According to PET-OMAD-S (machine-learned potential), cubic cesium lead bromide has a mean atomic volume of 40.5 Å3/atom. Experiment gives it a volume of 40.45 Å³/atom (diffraction).
At the HSE06 level, SrCaTi2O6 (P4/mmm) shows a calculated Eg (direct) of 3.644 eV.
According to PBEsol, Li2CoMn3O8 (R3m) has a maximum local spin moment of 2.670 Bohr magnetons.
At the rSCAN level, AuBi3 (P4/mmm) shows a D(E) averaged from about 0.2 eV below to about 0.2 eV above EF of 0.439 states/eV per atom.
According to PBEsol, Ca3GeS (Imma) has a formation energy from the elements of -1.13 eV per atom.
At the PBE+D3(BJ) level, Ga2Se2Te (R3m) shows a calculated Eg of 0.00 eV.
According to MACE-MPA-0 (machine-learned potential), Fe3BiO8 (R-3m) (remark: doubtful: it relaxed to a cell whose proportions differ from the given one's by over 8%) has a mean atomic volume of 14.1 Å3/atom.
At the PBE level, WMoO6 (P4mm) (-0.5% biaxial strain in the (001) plane) shows a lowest zone-center optical phonon frequency (negative if imaginary) of -357.5 cm^-1.
At the PBE level, ordered Si0.5Ge0.25Sn0.25 (Pmma) (+1.6% strain along the [100] axis, no transverse cell relaxation) shows a D(E) averaged from about 0.2 eV below to about 0.2 eV above EF of 0.082 states/eV per atom, a ΔE vs. the undeformed cell of 1.865 meV per atom and an applied uniaxial stress (σ > 0 for tension) of 1.669 GPa.
According to GW (G₀W₀@PBE), marcasite-type OsP2 (Pnnm) (-1% uniaxial strain along [100]) has a calculated Eg (direct) of 1.090 eV.
At the PBE level, Fe5CuSe6 (R-3) ((0001) plane strained biaxially by +1.5%) shows a D(E) averaged from about 0.4 eV below to about 0.4 eV above EF of 0.974 states/eV per atom, a DOS spin polarization near EF of -35.84 %, a maximum local spin moment of 2.545 Bohr magnetons, a ΔE vs. the undeformed cell of 3.150 meV per atom and a mean in-plane stress (negative in compression) of 1.901 GPa.
According to PET-OMat-S (machine-learned potential), ordered Ge0.625Si0.375 (P3m1) (uniaxial strain ∥ [0001]: -2.4%) has a ΔE vs. the undeformed cell of 6.192 meV per atom and an applied uniaxial stress (σ > 0 for tension) of -3.670 GPa.
According to PBE, ordered Hf0.5Zr0.5N (P-6m2) ((0001) plane strained biaxially by -3%) has a D(E) averaged from about 0.2 eV below to about 0.2 eV above EF of 0.286 states/eV per atom.
According to r2SCAN, ordered Mg0.5Zn0.5Al2O4 (Cm) has a me* of 0.38 mₑ.
According to PET-OMat-S (machine-learned potential), Mg2ZnSTe2 (P3m1) has a mean atomic volume of 29.3 Å3/atom.
According to rVV10, PtCoNi2B2 (Fmm2) has a mean atomic volume of 9.9 Å3/atom.
According to PBE, Ba2LaRuO6 (R-3) (at 1.5 GPa) has an a of 6.097 Å, a c-axis lattice parameter of 14.66 Å, a crystallographic density Dx of 6.444 g/cm3 and an avg. NN distance rNN of 2.168 Å.
At the PBEsol level, ReTe2 (P63/mmc) shows a density of states at the Fermi level of 0.844 states/eV per atom.
According to LDA, Pd3Ni5Si8 (Cm) (+3% strain along the [001] axis, no transverse cell relaxation) has a D(E) averaged from about 0.4 eV below to about 0.4 eV above EF of 0.290 states/eV per atom, a ΔE vs. the undeformed cell of 10.65 meV per atom and an applied uniaxial stress (σ > 0 for tension) of 8.654 GPa.
At the HSE06@PBE level, Sr6GaAs5 (P63/mcm) shows a calculated Eg of 1.16 eV.
At the SevenNet-l3i5+D3(BJ) (machine-learned potential) level, K2MnF4 (I4/mmm) (-1.5% uniaxial strain along [110]) shows a mean atomic volume of 16.8 Å3/atom.
At the PBE+D3(BJ) level, Pt3SSe5 (P3m1) ((0001) plane strained biaxially by +1%) shows a perpendicular strain ε⊥ along the (0001) normal of -1.403 %.
According to PBE, corundum-type indium oxide (R-3c) ((10-10) plane strained biaxially by +0.5%) (remark: doubtful) has a reciprocal of the direction-averaged inverse hole effective mass of 1.647 mₑ.
According to PET-OMAD-S (machine-learned potential), ordered Si0.5Ge0.125Sn0.375 (Cmm2) has a shear modulus (VRH average) of 29.17 GPa, a Hill Young's modulus EH of 75.59 GPa, a VRH Poisson's ratio of 0.296, a HV (empirical estimate) of 4.405 GPa, a polycrystalline longitudinal elastic wave velocity vl of 4.756 km/s and a vt (polycrystal) of 2.561 km/s.
According to BLYP, HfNbO4 (Pmmn) (at 8 GPa) has a mean atomic volume of 11.1 Å3/atom.
At the PBE+D3(BJ) level, Hf2Zr2SnS10 (P-3m1) ((0001) plane strained biaxially by +0.75%) shows a perpendicular strain ε⊥ along the (0001) normal of -0.356 %.
According to r2SCAN, SnGe3 (Cmcm) has a mean atomic volume of 25.8 Å3/atom.
According to PET-OMat-S (machine-learned potential), AlTa2IrCo8 (Cm) has a formation energy from the elements of -0.25 eV per atom.
At the MACE-MPA-0+D3(BJ) (machine-learned potential) level, Sr2SnPbO6 (Fm-3m) shows a mean atomic volume of 14.6 Å3/atom.
At the PBE level, cubic perovskite lanthanum aluminate (lattice parameters set to YAlO3 values) shows a shear modulus (VRH average) of 163.8 GPa, a Hill Young's modulus EH of 407.7 GPa, a stiffness matrix element C11 of 453.2 GPa, a stiffness matrix element C12 of 172.3 GPa and a stiffness matrix element C44 of 181.5 GPa.
At the LDA level, HfZrN2O (Cm) (+4.5% biaxial strain in the (010) plane) shows a calculated Eg of 1.63 eV.
According to rigid-ion Morse (force field), rutile tin dioxide (P42/mnm) ((001) plane strained biaxially by +1.6%) (remark: without LO-TO splitting) has a highest phonon wavenumber at q = 0 (without LO–TO splitting) of 821 cm^-1. Experiment gives unstrained SnO2 (rutile, P42/mnm) a highest zone-centre phonon of 779.2 cm⁻¹ (powder, Raman).